First-principles data

Task: estimate the revTPSS result for a neutral Sn-on-Ge antisite (site 2 of 4) in SnGe4Te5 (Cm) (30-atom cell).
Answer: calculated largest energy gap near the Fermi level 0.384 eV and calculated HOMO-LUMO energy gap ΔEHL 0.384 eV

Q: What does rev-vdW-DF2 give for a neutral selenium vacancy in trigonal HfSSe (P3m1, trigonal) (27-atom simulation cell, +1.5% equibiaxial strain parallel to (0001))?
A: The calculated largest energy gap near the Fermi level is 0.976 eV and the calculated HOMO-LUMO energy gap ΔEHL is 0.000 eV.

Q: What does LDA give for Cu substituting for Ag in Cs2YAgCl6 (Fm-3m) (1 in 4)?
A: The calculated largest energy gap near the Fermi level is 3.091 eV and the calculated HOMO-LUMO energy gap ΔEHL is 3.091 eV.

Task: estimate the PBEsol+D3 result for a neutral aluminum vacancy in tetragonal AlBN2 (P-4m2, tetragonal) (supercell size: 64 atoms).
Answer: calculated largest energy gap near the Fermi level 2.347 eV and calculated HOMO-LUMO energy gap ΔEHL 0.000 eV

Q: What does HSEsol give for a vanadium dopant on a titanium site in tetragonal SrTiO3 (P4/mmm, tetragonal) (25% V doping, +1.5% biaxial strain in the (001) plane) (remark: doubtful)?
A: The calculated largest energy gap near the Fermi level is 1.831 eV.
In the lab, undoped SrTiO3 (perovskite, Pm-3m) shows a band gap of 3.25 eV (indirect).

Task: estimate the HSE06+D3(BJ) result for tetragonal In2AlP2Sb (I-4m2, tetragonal).
Answer: calculated largest energy gap near the Fermi level 1.233 eV and calculated HOMO-LUMO energy gap ΔEHL 1.233 eV

Q: What does HSE06 give for a bismuth dopant on a manganese site in tetragonal MnRh2O4 (I41/amd, tetragonal) (on 1 of 4 sublattice sites) (remark: doubtful: the moment doesn't fit the electron count, so bands are partly filled on this k-mesh)?
A: The calculated largest energy gap near the Fermi level is 1.867 eV, the calculated HOMO-LUMO energy gap ΔEHL is 0.000 eV, the total magnetization of the cell is 4.756 Bohr magnetons and the largest single-site spin moment (m_max) is 4.502 Bohr magnetons.

Q: What does PBEsol give for orthorhombic Ga3Al3P4Sb2 (Pmm2, orthorhombic)?
A: The calculated largest energy gap near the Fermi level is 0.675 eV and the calculated HOMO-LUMO energy gap ΔEHL is 0.675 eV.

Task: estimate the r²SCAN+D3(BJ) result for Ti substituting for Hf in 1T-HfSe2 (P-3m1) (1 in 9).
Answer: calculated largest energy gap near the Fermi level 0.584 eV and calculated HOMO-LUMO energy gap ΔEHL 0.584 eV
As measured, undoped HfSe2 (P-3m1) has a band gap of 1.1 eV.

Task: estimate the GFN1-xTB (tight binding) result for neutral silicon on the germanium site (next to 4 Ge) in monoclinic Ge2Si3 (Cm, monoclinic) (supercell size: 30 atoms).
Answer: calculated largest energy gap near the Fermi level 0.367 eV and calculated HOMO-LUMO energy gap ΔEHL 0.367 eV

Q: What does HSE06 give for a palladium dopant on a copper site in 2H-CuInO2 (P63/mmc, hexagonal) (on 1 of 8 sublattice sites)?
A: The calculated largest energy gap near the Fermi level is 1.336 eV, the calculated HOMO-LUMO energy gap ΔEHL is 1.336 eV, the total magnetization of the cell is 1 Bohr magnetons and the largest single-site spin moment (m_max) is 0.671 Bohr magnetons.

Task: estimate the HSE06 result for neutral indium on the aluminum site (site 1 of 2) in tetragonal InAl3P4 (I-42m, tetragonal) (supercell size: 32 atoms).
Answer: calculated largest energy gap near the Fermi level 2.332 eV and calculated HOMO-LUMO energy gap ΔEHL 2.332 eV

Q: What does PBE give for N substituting for O (site 2 of 3) in GeSi2O6 (C2) (4.17% N)?
A: The calculated largest energy gap near the Fermi level is 2.987 eV and the calculated HOMO-LUMO energy gap ΔEHL is 1.217 eV.

Task: estimate the PBEsol result for Mg substituting for Ag in LiAgCl2 (R3m) (25% Mg) (remark: doubtful: the moment doesn't fit the electron count, so bands are partly filled on this k-mesh).
Answer: calculated largest energy gap near the Fermi level 1.448 eV and calculated HOMO-LUMO energy gap ΔEHL 0.000 eV

Task: estimate the HSE06 result for an arsenic dopant on an oxygen site (site 1 of 9) in rhombohedral alite (Ca3SiO5) (on 1 of 15 sublattice sites).
Answer: calculated largest energy gap near the Fermi level 3.411 eV, calculated HOMO-LUMO energy gap ΔEHL 0.000 eV, total magnetization of the cell 1 Bohr magnetons and largest single-site spin moment (m_max) 0.388 Bohr magnetons

Task: estimate the PBEsol+D3(BJ) result for tetragonal Cs2ClBr (P4/mmm, tetragonal) ((001) biaxial strain, ε∥ = +1.2%).
Answer: calculated largest energy gap near the Fermi level 4.554 eV and calculated HOMO-LUMO energy gap ΔEHL 4.554 eV

Task: estimate the LDA result for an aluminum dopant on a zinc site (site 1 of 3) in monoclinic BeCd4Zn3Te8 (Pm, monoclinic) (on 1 of 6 sublattice sites).
Answer: calculated largest energy gap near the Fermi level 0.798 eV and calculated HOMO-LUMO energy gap ΔEHL 0.000 eV

Task: estimate the HSE06@PBE result for neutral silicon on the germanium site in hexagonal Ge3Si3N8 (P-6, hexagonal) (supercell size: 28 atoms).
Answer: calculated largest energy gap near the Fermi level 4.602 eV and calculated HOMO-LUMO energy gap ΔEHL 4.602 eV

Q: What does LDA give for a neutral sulfur vacancy (site 2 of 2) in trigonal Al4TeSeS2 (P3m1, trigonal) (supercell size: 72 atoms)?
A: The calculated largest energy gap near the Fermi level is 0.250 eV and the calculated HOMO-LUMO energy gap ΔEHL is 0.250 eV.

Task: estimate the HSE06 result for a neutral Se interstitial in Na3AlGeSe (Cc) (24-atom cell).
Answer: calculated largest energy gap near the Fermi level 0.924 eV and calculated HOMO-LUMO energy gap ΔEHL 0.924 eV

Task: estimate the optB88-vdW result for a neutral S vacancy (next to 4 Zn) in HgZnS2 (R3m) (32-atom cell).
Answer: calculated largest energy gap near the Fermi level 0.700 eV and calculated HOMO-LUMO energy gap ΔEHL 0.700 eV

Q: What does HSEsol give for rhombohedral YSc2In2N5 (R-3m, rhombohedral)?
A: The calculated largest energy gap near the Fermi level is 2.392 eV and the calculated HOMO-LUMO energy gap ΔEHL is 2.392 eV.

Task: estimate the HSE06 result for neutral tellurium on the antimony site (next to 6 Te) in a sheet of Bi2Sb2SeTe5 (supercell size: 20 atoms).
Answer: calculated largest energy gap near the Fermi level 0.465 eV and calculated HOMO-LUMO energy gap ΔEHL 0.000 eV

Task: estimate the HSE06 result for trigonal GeSiC2 (P3m1, trigonal) ((0001) biaxial strain, ε∥ = -1%).
Answer: calculated largest energy gap near the Fermi level 2.554 eV and calculated HOMO-LUMO energy gap ΔEHL 2.554 eV

Q: What does PBEsol give for a neutral oxygen vacancy (3-fold site) in phase III Na2SO4 (supercell size: 28 atoms)?
A: The calculated largest energy gap near the Fermi level is 4.397 eV and the calculated HOMO-LUMO energy gap ΔEHL is 4.397 eV.

Q: What does HSEsol give for trigonal SrCeO3 (P3m1, trigonal)?
A: The calculated largest energy gap near the Fermi level is 3.486 eV and the calculated HOMO-LUMO energy gap ΔEHL is 3.486 eV.

Task: estimate the r²SCAN+D4 result for a neutral Sb vacancy (site 1 of 3) in BiSb3Se6 (Cm) (30-atom cell).
Answer: calculated largest energy gap near the Fermi level 0.381 eV and calculated HOMO-LUMO energy gap ΔEHL 0.000 eV

Q: What does HSE06 give for a rhodium dopant on a palladium site in trigonal Na2PdC2 (P-3m1, trigonal) (on 1 of 6 sublattice sites) (remark: doubtful)?
A: The calculated largest energy gap near the Fermi level is 0.831 eV.
In experiments on undoped Na2PdC2 (P-3m1), the smallest direct gap is 2.09 eV (powder, diffuse reflectance).

Q: What does HSE06@PBE give for a tellurium dopant on a chlorine site in monoclinic KO3Cl (on 1 of 8 sublattice sites)?
A: The calculated largest energy gap near the Fermi level is 4.715 eV, the calculated HOMO-LUMO energy gap ΔEHL is 1.858 eV, the total magnetization of the cell is 1 Bohr magnetons and the largest single-site spin moment (m_max) is 0.153 Bohr magnetons.
Measurements on undoped KO3Cl (P21/m) find a band gap of 8.0 eV (reflection and photoemission yield spectra).

Q: What does HSE06@PBE give for neutral antimony on the yttrium site in half-Heusler YPtSb (supercell size: 24 atoms)?
A: The calculated largest energy gap near the Fermi level is 0.494 eV and the calculated HOMO-LUMO energy gap ΔEHL is 0.494 eV.
As measured, undoped YPtSb (F-43m) has a band gap of 0.16 eV (high-temperature resistivity).

Q: What does LDA give for the neutral indium self-interstitial in orthorhombic In2AlN3 (Cmc21, orthorhombic) (supercell size: 24 atoms)?
A: The calculated largest energy gap near the Fermi level is 0.475 eV and the calculated HOMO-LUMO energy gap ΔEHL is 0.000 eV.

Q: What does PBE give for an arsenic dopant on a selenium site in orthorhombic Cd3ZnTe2Se2 (Cmm2, orthorhombic) (x_As = 25%)?
A: The calculated largest energy gap near the Fermi level is 0.467 eV and the calculated HOMO-LUMO energy gap ΔEHL is 0.000 eV.